Computed values

Task: estimate the GGA-PBE result for tetragonal NbW2 in I4/mmm.
Answer: lattice parameter along the a axis 3.215 Å and unit cell dimension c 9.694 Å

Task: estimate the GGA-PBE result for rhombohedral Ba2LaTaO6 in R-3.
Answer: lattice parameter along the a axis 6.195 Å and unit cell dimension c 14.92 Å

Task: estimate the rev-vdW-DF2 result for orthorhombic tungsten dioxydichloride (WO2Cl2) in Pmc21.
Answer: lattice parameter along the a axis 8.002 Å, lattice parameter b 3.870 Å, unit cell dimension c 7.664 Å, density 4.012 g/cm3 and average nearest-neighbor distance 1.997 Å
Experimentally, WO2Cl2 (Immm) has a density of 4.586 g/cm³.

Task: estimate the DFT-LDA result for a substitutional Si impurity at the B site (SiB) (next to 3 As and 1 Sb) in rhombohedral B2AsSb in R3m (1 out of 14).
Answer: lattice parameter along the a axis 3.548 Å, unit cell dimension c 17.36 Å, mean distance between the dopant and its 4 nearest neighbours 2.400 Å and change in cell volume per atom 3.141 %

Q: What does r²SCAN give for rhombohedral TiWMoC2 in R3m?
A: The lattice parameter along the a axis is 3.024 Å and the unit cell dimension c is 22.12 Å.

Task: estimate the r2SCAN+D3(BJ) result for monoclinic niobium oxydiiodide (NbOI2) in C2.
Answer: lattice parameter along the a axis 15.40 Å, lattice parameter b 3.903 Å, unit cell dimension c 7.530 Å, density 5.520 g/cm3, average nearest-neighbor distance 2.332 Å and conventional unit cell angle β 105.4 °
When NbOI2 (C2) is measured, a = 15.18, b = 3.92, c = 7.52 Å (on the paper's own axes).

Q: What does GGA-PBEsol give for a substitutional Se impurity at the Sb site (SeSb) (next to 4 Nb and 2 Ta) in orthorhombic TaNbSb2 in Imm2 (Se doping level: 5.56%)?
A: The lattice parameter along the a axis is 3.686 Å, the lattice parameter b is 3.691 Å, the unit cell dimension c is 12.05 Å, the mean distance between the dopant and its 6 nearest neighbours is 2.678 Å and the change in cell volume per atom is -0.943 %.

Q: What does DFT-LDA give for N substituting for O (next to 2 Ta) in TaNbO5 in Pm (1 in 20)?
A: The lattice parameter along the a axis is 3.816 Å, the lattice parameter b is 3.826 Å, the unit cell dimension c is 6.821 Å, the mean distance between the dopant and its 2 nearest neighbours is 1.974 Å and the change in cell volume per atom is -0.336 %.